Calculations on La2NiZn (Amm2) (+1.5% biaxial strain in the (001) plane) with r2SCAN yield a lattice constant a of 4.631 Å, a lattice constant b of 3.979 Å, a lattice constant c of 11.21 Å, a density of 6.461 g/cm³, a mean distance to the nearest neighbour of 2.787 Å and a shortest distance from Ni to its first shell of neighbours of 2.647 Å.

Calculations on AsCoS₄ (C2/m) with rVV10 yield a lowest optical phonon at the zone centre (negative if imaginary) of 134.0 cm⁻¹.

With PET-OMAD-S (machine-learned potential), we obtain for Al₂InN₃ (Cmc2₁) (remark: without LO-TO splitting) a highest zone-center phonon frequency of 709 cm-1.

Calculations on Cs₂F₂H₄K₃Na (C2) ((001) biaxial strain, ε = +1.5%) with r2SCAN yield a lowest optical phonon at the zone centre (negative if imaginary) of -42.81 cm⁻¹, a mean electronic relative permittivity of 2.466 and a long-wavelength refractive index (mean over directions) of 1.570.

Calculations on AsHfNZr (R3m) with PBEsol yield a density of states within about 0.4 eV of the Fermi level of 0.130 states/eV per atom and a highest zone-centre vibration of the computed cell of 495.2 cm⁻¹.

Experiment gives V2O3 (R-3c) an ordered moment of 1.2 μB (for V). Calculations on corundum-type V2O3 (R-3c) with SOGGA11 yield a density of states within about 0.2 eV of the Fermi level of 0.660 states/eV per atom, a spin polarisation near the Fermi level of 59.26 % and a largest spin moment on one atom of 1.062 μB.

With LDA, we obtain for AlCuLu (P6₃/mmc) a density of states within about 0.2 eV of the Fermi level of 0.602 states/eV per atom.

Calculations on Ti2S (P63/mmc) with mBEEF yield a density of states within about 0.2 eV of the Fermi level of 0.733 states/eV per atom.

In experiments on Mg2Y (P63/mmc), the volume is 25.47 Å³/atom (diffraction). Calculations on Mg2Y (P6/mmm) with OFR2 yield a volume of 25 Å³/atom.

Calculations on Ta₂W (I4/mmm) with PBEsol yield a density of states within about 0.2 eV of the Fermi level of 0.921 states/eV per atom and a mean Fermi velocity of 5.428 10⁵ m/s.

Calculations on As₈Ca₅Ga₄Sr (C2) with PBEsol yield a hole mass (harmonic mean over directions) of 0.185 m_e, a shear modulus (Hill average) of 27.79 GPa, a Young's modulus (Hill average) of 70.35 GPa, a highest zone-centre vibration of the computed cell of 254.5 cm⁻¹, an energy of mixing from Ca3Ga2As4 and Sr3Ga2As4 in the C2/c structure of 13.29 meV/atom and a Poisson's ratio (Hill average) of 0.266.

With r2SCAN, we obtain for ZnHgTi2O6 (R3) (+1.2% uniaxial strain along [0001]) a mean transverse strain of -0.246 %.